Within HSE, SiC₂N₄ (Pn3̄m) (+3% equibiaxial strain in (001), other strain components zero) is found to have a calculated min. direct gap of 5.546 eV, an E(ε) − E(0) of 24.76 meV atom⁻¹ and a ⟨σ∥⟩ (tension positive) of 6.220 GPa.

Experiment gives unstrained AgInO2 (3-layer polytype, R-3m) a smallest direct gap of 3.0 eV (powder, diffuse reflectance). delafossite silver indium oxide (under +3.6% shear between [112̄0] and [0001]) was studied in GGA-PBEsol, where its calculated min. direct gap equals 0.999 eV.